At the DFT-r2SCAN level, La2O2Se (lanthanum oxyselenide) (No. 164) shows a cell volume per atom of 20.8 Å³/atom. In the lab, it shows a volume of 20.44 Å³/atom (diffraction).
According to MACE-MPA-0 (machine-learned potential), Hf4NiSi (hafnium nickel silicide) (No. 97) has a cell volume per atom of 18.4 Å³/atom.
According to DFT-r2SCAN, CsYSeTe (No. 160) (keeping the CsAcSeTe lattice) has a calculated bandgap of 2.21 eV.
According to PET-OMat-S (machine-learned potential), intermetallic Mn4ZnAl (No. 65) (remark: without LO-TO splitting) has a highest optical phonon frequency at Γ of 375 cm^-1.
According to PET-OMat-S (machine-learned potential), Sc4HfCu (P4/mmm) has a Voigt–Reuss–Hill shear modulus of 29.15 GPa, a Hill-averaged Young's modulus of 75.97 GPa, an elastic stiffness coefficient c11 of 101.6 GPa, an elastic stiffness coefficient c12 of 36.44 GPa, an elastic stiffness coefficient c13 of 53.37 GPa and an elastic stiffness coefficient c33 of 89.27 GPa.
According to TPSS, intermetallic ZrIrCoAl (No. 216) (remark: doubtful: it includes the strain energy of another functional's geometry) has a ΔH_f of -0.75 eV per atom.
According to DFT-PBEsol, LiNaGa2S4 (I-4) has an elastic stiffness coefficient c33 of 39.80 GPa, an elastic stiffness coefficient c44 of 25.80 GPa, a largest normal-mode wavenumber at the simulation cell's Brillouin-zone center of 361.5 cm^-1, a Poisson's ratio ν_H in the Hill approximation of 0.337, an aggregate compressional wave velocity V_P of 4.604 km/s and a polycrystalline shear wave velocity of 2.281 km/s.
At the DFT-HSE06 level, intermetallic Ta4Cu (No. 69) shows a cell volume per atom of 17.0 Å³/atom.
At the PET-OMAD-S (machine-learned potential) level, intermetallic Ti3Mn (No. 71) (under an applied pressure of 1.5 GPa) shows a frequency of the lowest Γ-point optical mode (negative values denote imaginary frequencies) of 158.3 cm^-1.
According to DFT-HSE06, intermetallic LaPdGa2Al4 (No. 123) has a D(E) averaged from about 0.2 eV below to about 0.2 eV above E_F of 0.180 states/eV per atom, a Voigt–Reuss–Hill shear modulus of 52.07 GPa, a Hill-averaged Young's modulus of 131.9 GPa, an elastic stiffness coefficient c11 of 171.3 GPa, an elastic stiffness coefficient c12 of 33.91 GPa and an elastic stiffness coefficient c13 of 71.98 GPa.
At the HSE12s level, intermetallic La2RuPd (No. 123) (remark: doubtful) shows a ⟨v_F⟩ of 4.876 10⁵ m/s.
According to DFT-r2SCAN, Mg2SeS (P4/mmm) (3 + 3 superlattice) has a cell volume per atom of 19.0 Å³/atom.
According to DFT-PBEsol, intermetallic V2Fe (No. 164) (under an applied pressure of 5 GPa) has a cell volume per atom of 11.5 Å³/atom.
According to DFT-r2SCAN, LaZrCo2Si2 (lanthanum zirconium cobalt silicide) (No. 164) (biaxial ε_∥ = -2%, (0001) plane) has a D(E) averaged from about 0.2 eV below to about 0.2 eV above E_F of 0.795 states/eV per atom, a strain energy per atom of 9.973 meV atom⁻¹ and a half-trace of the in-plane stress tensor (compression negative) of -4.113 GPa.
At the SevenNet-l3i5 (machine-learned potential) level, SrCa2N2 (P-3m1) shows a cell volume per atom of 18.9 Å³/atom.
At the SevenNet-0 (machine-learned potential) level, SrThCl6 (strontium thorium chloride) (No. 148) (remark: doubtful: it relaxed to a cell whose proportions differ from the given one's by over 8%; without LO-TO splitting) shows a highest optical phonon frequency at Γ of 301 cm^-1.
According to DFT (LDA), HfNbTi2N4 (hafnium niobium titanium nitride) (No. 139) has a D(E) averaged from about 0.2 eV below to about 0.2 eV above E_F of 0.434 states/eV per atom.
At the MACE-MPA-0 (machine-learned potential) level, K2TlAsCl6 (No. 146) (biaxial ε_∥ = -0.8%, (11-20) plane) shows a frequency of the lowest Γ-point optical mode (negative values denote imaginary frequencies) of 30.62 cm^-1.
According to DFT-r2SCAN, ordered Mg0.75Zn0.25Se (No. 166) (under an applied pressure of 2.5 GPa) has a relative volume variation of -3.253 %.
According to DFT-PBEsol, Ta2O5 (Cmmm) (+3.6% shear strain between [100] and [010]) has an average nearest-neighbor distance ⟨d_NN⟩ of 1.931 Å, a min. Ta–1NN distance of 1.903 Å and a maximum first-shell bond length around tantalum of 2.192 Å.
At the DFT-r2SCAN level, CaInO2I (C2/m) shows a harmonic mean of the directional hole effective masses of 0.962 m_0.
At the PET-OMAD-S (machine-learned potential) level, Ti2Pt2SnSi (P-4m2) (remark: without LO-TO splitting) shows a highest optical phonon frequency at Γ of 325 cm^-1.
At the DFT-PBEsol level, ordered CuAlSe1.5S0.5 (No. 6) shows a low-frequency dielectric constant of 7.1.
At the MGGAC level, ordered MgS0.2Se0.8 (No. 71) (remark: doubtful) shows an electron effective mass of 0.32 m_0.